DFT results

crystal, space group, case, method, volume [Å³/atom], experiment
Sc6Bi2SbS3, C2/m, +1.6% uniaxial strain along [010], DFT-HSE06, 21.7, -
Ca2MgNSb, P4/mmm, -, SevenNet-0 (machine-learned potential), 21.0, -
AlGaO2, Imm2, -, DFT-r2SCAN, 13.1, -
orthorhombic AuSbSr, Amm2, -, SOGGA11, 30.3, AuSbSr (P63/mmc): volume 27.40 Å³/atom (diffraction)